{"compound": "Ba2SrZr2SnO9", "space_group": "P3m1, No. 156", "method": "PET-OMat-S+D3(BJ) (machine-learned potential)", "volume [Å³/atom]": 14.5}
{"compound": "Ca4Mn9O17", "space_group": "C2, No. 5", "method": "r²SCAN", "largest spin moment on one atom [μB]": 4.310}
{"compound": "In3PSb2", "space_group": "I4/mmm, No. 139", "system": "external pressure of 1 GPa", "method": "r²SCAN", "volume [Å³/atom]": 25.5}
{"compound": "InAlAsP", "space_group": "Pmm2", "method": "GGA-PBEsol", "shear modulus (Hill average) [GPa]": 34.90, "Young's modulus (Hill average) [GPa]": 89.75}
{"compound": "MgZnO2", "space_group": "Pmc2_1, No. 26", "system": "[100] axis strained uniaxially by -1.6%", "method": "GGA-PBEsol", "lattice constant a [Å]": 3.220, "lattice constant b [Å]": 5.650, "lattice constant c [Å]": 5.189, "density [g/cm³]": 4.281, "mean distance to the nearest neighbour [Å]": 1.964, "shortest distance from O to its first shell of neighbours [Å]": 1.957}
{"compound": "MoSSe", "space_group": "P-6m2", "method": "GW (G₀W₀@PBE)", "calculated band gap [eV]": 1.04, "measured": "MoSSe (P3m1): optical gap = 1.68 eV (film, 1 layer, photoluminescence)"}
{"compound": "GaNbC2", "space_group": "P6_3mc, No. 186", "system": "(11-20) biaxial strain, ε = -1.5%", "method": "WC", "volume [Å³/atom]": 13.1}
{"compound": "MnFeNi6", "space_group": "P4/mmm", "system": "+1.6% biaxial strain in the (001) plane", "method": "r²SCAN", "net moment [μB/atom]": 1.37}
{"compound": "Ba3ReH7", "space_group": "P6_3/mmc, No. 194", "method": "GGA-PBEsol", "density [g/cm³]": 5.131, "mean distance to the nearest neighbour [Å]": 2.105, "lattice constant a [Å]": 5.740, "lattice constant c [Å]": 13.73, "mean distance from the Ba site to its first shell of neighbours [Å]": 2.788}
{"compound": "wurtzite BAs", "space_group": "P63mc", "method": "PW91", "calculated smallest direct gap [eV]": 2.079, "measured": "BAs (zinc blende, F-43m): smallest direct gap = 4.12 eV (300 K, spectroscopic ellipsometry)"}
{"compound": "α-GaPO4", "space_group": "P3_121, No. 152", "system": "(0001) biaxial strain, ε = -1.5%", "method": "HSE06@PBE", "calculated smallest direct gap [eV]": 6.484, "measured": "unstrained GaPO4 (P3121): band gap = 7.1 eV"}
{"compound": "SnGe3", "space_group": "R3m", "system": "-1% uniaxial strain along [11-20]", "method": "GFN1-xTB (tight binding)", "energy relative to the unstrained cell [meV/atom]": 0.616, "uniaxial stress, positive in tension [GPa]": -0.699}
{"compound": "In3AsSb2", "space_group": "I-4m2, No. 119", "method": "WC", "energy of formation [eV/atom]": -0.10}
{"compound": "AgVO3", "space_group": "C2/c, No. 15", "method": "HSE06+D3(BJ)-ATM", "calculated band gap [eV]": 3.22}
{"compound": "ZrSi2O6", "space_group": "C222, No. 21", "method": "GGA-PBEsol", "mean electron mass [m_e]": 0.62}
{"compound": "W5Ge3", "space_group": "P6_3/mcm, No. 193", "method": "GGA-PBEsol", "density of states within about 0.4 eV of the Fermi level [states/eV per atom]": 0.691}
{"compound": "Hf5P5O2", "space_group": "C2/m, No. 12", "method": "GGA-PBE", "energy of formation [eV/atom]": -1.52}
{"compound": "InGaTe2", "space_group": "Pmn2_1, No. 31", "method": "GGA-PBEsol", "energy of formation [eV/atom]": -0.23}
{"compound": "CoNiGeSi", "space_group": "P4mm, No. 99", "method": "GGA-PBE", "remark": "doubtful", "density of states within about 0.2 eV of the Fermi level [states/eV per atom]": 0.464}
{"compound": "Mn3PO7", "space_group": "R3m, No. 160", "method": "MACE-MPA-0 (machine-learned potential)", "remark": "without LO-TO splitting", "top optical phonon [cm-1]": 955}
{"compound": "Ba2ZrSnO6", "space_group": "Fm-3m, No. 225", "method": "HSE06@PBE", "calculated smallest direct gap [eV]": 5.633, "measured": "BaZr0.5Sn0.5O3 (alloy, Pm-3m): band gap = 4.2 eV (UV-vis diffuse reflectance at room temperature)"}
{"compound": "Ta4NbC5", "space_group": "R-3m, No. 166", "system": "(0001) biaxial strain, ε = +3%", "method": "SevenNet-0 (machine-learned potential)", "volume [Å³/atom]": 11.6}
{"compound": "HfS2", "space_group": "I-42d, No. 122", "method": "LDA", "bulk modulus [GPa]": 21, "measured": "HfS2 (P-3m1): bulk modulus = 31.9 GPa"}
{"compound": "SnSSe", "space_group": "C2, No. 5", "system": "ordered variant in I212121", "method": "PBE+D3", "remark": "doubtful: it relaxed to a cell whose proportions differ from the given one's by over 8%", "volume [Å³/atom]": 29.6}
{"compound": "MnCoAlSi", "space_group": "F-43m, No. 216", "system": "[111] axis strained uniaxially by +0.75%", "method": "GGA-PBE", "mean Fermi velocity [10⁵ m/s]": 3.075, "energy relative to the unstrained cell [meV/atom]": 0.570, "uniaxial stress, positive in tension [GPa]": 2.149}
{"compound": "Sn4S7Se", "space_group": "R3m", "system": "-2.4% biaxial strain in the (10-10) plane, other dimensions held", "method": "HSE06@PBE", "calculated band gap [eV]": 1.41}
{"compound": "Rb2PtS2", "space_group": "Immm, No. 71", "system": "(001) biaxial strain, ε = +1.5%", "method": "GGA-PBE", "volume [Å³/atom]": 27.9, "measured": "unstrained Rb2PtS2 (Immm): volume = 26.33 Å³/atom (diffraction)"}
{"compound": "SnSb2Te4", "space_group": "I-4m2", "method": "GGA-PBE", "volume [Å³/atom]": 34.3, "measured": "SnSb2Te4 (R-3m): volume = 31.94 Å³/atom (diffraction)"}
{"compound": "B20 MnSi", "system": "-2.4% equibiaxial strain in (001), other strain components zero", "method": "GGA-PBEsol", "density of states within about 0.2 eV of the Fermi level [states/eV per atom]": 0.758, "spin polarisation near the Fermi level [%]": -19.61, "largest spin moment on one atom [μB]": 0.802, "mean in-plane stress, positive in tension [GPa]": -14.48, "measured": "unstrained MnSi (cubic B20, P213): ordered moment = 0.4 μB (for Mn, helimagnetic ordered state)"}
{"compound": "rutile-type ZrO2", "space_group": "P42/mnm", "system": "+2.4% biaxial strain in the (001) plane", "method": "rigid-ion Morse (force field)", "remark": "without LO-TO splitting", "top optical phonon [cm-1]": 867, "measured": "unstrained ZrO2 (monoclinic, P21/c): highest zone-centre phonon = 757 cm⁻¹ (highest Raman-active mode, Raman spectroscopy)"}
{"compound": "LaAgO3", "space_group": "R-3c, No. 167", "system": "starting from the R-3c structure", "method": "revPBE", "remark": "doubtful", "density of states within about 0.2 eV of the Fermi level [states/eV per atom]": 0.251}
{"compound": "TiTaPtZn", "space_group": "P4mm, No. 99", "method": "PET-MAD-S 1.6 (machine-learned potential)", "energy of formation [eV/atom]": -0.34}